DFT results

1. CrMnSb2 [P-3m1]: DFT-r2SCAN net spin moment 1.76 μB per atom
2. CdAsP [P41212]: r2SCAN+rVV10 shear modulus G 26 GPa, elastic modulus (E) 67 GPa
3. monoclinic Fe3Se4(001) slab [C2/m], slab: large: RPBE adsorption energy of atomic carbon at the GGA-RPBE level 3.37 eV, adsorption energy of atomic oxygen at the GGA-RPBE level -0.13 eV, RPBE adsorption energy difference E_ads(C) − E_ads(O) 3.50 eV
4. c-BAs: DFT-HSE06 calculated direct band gap 4.11 eV; vs expt.: smallest direct gap 4.12 eV (zinc blende, 300 K, spectroscopic ellipsometry)
5. orthorhombic WScO4(010) slab [Cmmm]: r2SCAN+U ΔE_ads(H2O) at a metal/metalloid cation site -1.04 eV, ΔE_ads(NH3) at a metal/metalloid cation site -1.13 eV, H2O adsorption energy minus NH3 adsorption energy on a metal/metalloid cation 0.09 eV
6. FeN [F-43m]: DFT-r2SCAN B_0 168 GPa; vs expt.: FeN (P63/mmc): bulk modulus 198 GPa (synchrotron powder XRD in a diamond anvil cell)
7. pyrophanite (MnTiO3) [R-3], face: (0 0 1): DFT-r2SCAN surface energy of the most stable (001) termination 0.92 J/m2
8. orthorhombic ScTe5 [Cmcm]: r2SCAN+rVV10 shear modulus G 12 GPa, elastic modulus (E) 30 GPa
9. hexagonal Ag2K [P6_3/mmc]: DFT-r2SCAN net spin moment 0.00 μB per atom
10. elpasolite Rb2NaYF6 [Fm-3m]: r2SCAN+U ΔSCF, scaled to measurement est. first 4f-to-5d transition energy of Ce(III) in absorption 3.99 eV
11. pyrite-type SiN2: DFT-r2SCAN calculated energy gap 5.77 eV
12. cubic Zr63Na [Im-3m]: MS2 net spin moment 0.00 μB per atom